DFT results

Formula  Symmetry  System  Theory  Remark  Result  lab value
In6WO12  R-3  -2.4% uniaxial strain along [0001]  PBE0  -  computed smallest direct gap 4.537 eV  -
tetragonal ZnCoRhTa  I-4m2, tetragonal  -  MACE-MPA-0 (machine-learned potential)  -  elastic constant C44 104.1 GPa; Poisson's ratio (Hill average) 0.351; longitudinal speed of sound in a polycrystal 5.154 km/s; transverse speed of sound in a polycrystal 2.471 km/s; elastic Debye temperature 343.3 K  -
trigonal AlGa5Sb5As  P3m1, trigonal  -  r2SCAN meta-GGA  without LO-TO splitting  highest zone-center phonon 325 cm⁻¹  -
2H delafossite AlCuO2  -  biaxial ε∥ = +0.8%, (10-10) plane  HSE06 hybrid DFT  -  computed smallest direct gap 3.951 eV; energy relative to the unstrained cell 1.908 meV/atom; mean in-plane stress, positive in tension 3.778 GPa  -
rhombohedral BiCuSe2  R3m, rhombohedral  -  DFT (PBEsol)  -  formation energy -0.18 eV per atom  BiCuSe2 (phase not stated): formation enthalpy = -105.9 kJ/mol (298 K, EMF)
tetragonal BVO4  I-4, tetragonal  -  r2SCAN meta-GGA  -  formation energy -2.49 eV per atom  -
rhombohedral GaZnPdSr  R3m, rhombohedral  -  DFT (PBEsol)  -  volume 22.2 Å³ per atom  -
rhombohedral ZnCd3HgTe5  R3m, rhombohedral  -  DFT (PBEsol)  -  bulk modulus 43 GPa  -
tetragonal Al4AgNi  P4/mmm, tetragonal  -  DFT-LDA  -  lowest optical phonon at the zone centre (negative if imaginary) 138.3 cm⁻¹  -
orthorhombic Zn2BeSTe2  Imm2, orthorhombic  -  PET-MAD-S 1.6 (machine-learned potential)  -  volume 23.4 Å³ per atom  -
Cd2OSe  Fdd2  -  HSE06 hybrid DFT  -  computed band gap 0.83 eV  -
hexagonal Ti2SbP  P63/mmc, hexagonal  same cell size and shape as Zr2SbP  r2SCAN meta-GGA  -  density of states within about 0.2 eV of the Fermi level 0.508 states/eV per atom  -
hexagonal TiSe2  P63mc, hexagonal  biaxial ε∥ = -1.6%, (0001) plane  HSE06+D3(BJ)  -  computed band gap 0.00 eV  unstrained TiSe2 (1T, normal state (1x1x1), P-3m1): band gap = 0.08 eV (300 K, ARPES)
rhombohedral ZrBi2CaO6  R3, rhombohedral  P = 4.5 GPa  r²SCAN0  -  computed band gap 5.24 eV  -
L21 Ni2MnSb  -  -  PBEsol+DMFT  -  largest lasting moment of a d shell in the paramagnet 3.609 μB; largest instantaneous moment of a d shell 3.735 μB  -
half-Heusler MgNaP  -  -  HSE06 hybrid DFT  -  computed band gap 2.37 eV  -
monoclinic HgTlCsS2  P2/c, monoclinic  -  HSE06 hybrid DFT  doubtful  hole mass (harmonic mean over directions) 0.973 m_e  -
tetragonal ZnCd4SeTe4  I-4m2, tetragonal  -  HISS  -  computed band gap 1.85 eV  -
Hf2IrPtCu2Al2  P-4m2  -  r2SCAN meta-GGA  -  density of states within about 0.2 eV of the Fermi level 0.469 states/eV per atom  -
MgHg3S2Se2  Fmm2  -  DFT (PBEsol)  -  volume 26.3 Å³ per atom  -
tetragonal ZnCoFe2  P4mm, tetragonal  -  DFT (PBEsol)  -  elastic constant C12 165.0 GPa; elastic constant C13 168.1 GPa; elastic constant C33 228.7 GPa; elastic constant C44 126.7 GPa; largest spin moment on one atom 2.534 μB; Poisson's ratio (Hill average) 0.354  -
GdIr2Si2  I4/mmm  -1% biaxial strain in the (001) plane  HSE06 hybrid DFT  -  density of states within about 0.4 eV of the Fermi level 0.245 states/eV per atom; largest spin moment on one atom 7.146 μB; energy relative to the unstrained cell 4.491 meV/atom; mean in-plane stress, positive in tension -4.405 GPa  -
tetragonal SnPtPd2  P4/mmm, tetragonal  biaxial ε∥ = -4.5%, (001) plane  rVV10  without LO-TO splitting  highest zone-center phonon 220 cm⁻¹  -
hexagonal perovskite Ta4Ba5O15  -  -0.8% uniaxial strain parallel to [1-100]  PET-OMat-S (machine-learned potential)  without LO-TO splitting  highest zone-center phonon 833 cm⁻¹  -